{"compound": "ZnGeN2", "space_group": "I-42d", "lab value": "ZnGeN2 (Pna21): volume 11.40 Å³/atom (diffraction)", "method": "GGA-PBEsol", "mean atomic volume [Å³ per atom]": 11.3}
{"compound": "Be2Zn3CdSe2Te4", "space_group": "C2", "system": "[100] axis strained uniaxially by +1%", "method": "GGA-PBEsol", "mean atomic volume [Å³ per atom]": 25.0}
{"compound": "AgSeF6", "space_group": "Fm-3m", "method": "GGA-PBEsol", "mean atomic volume [Å³ per atom]": 17.7}
{"compound": "Ti2TaNbCu8", "space_group": "C2/m", "method": "r²SCAN+D3(BJ)-ATM", "mean atomic volume [Å³ per atom]": 13.1}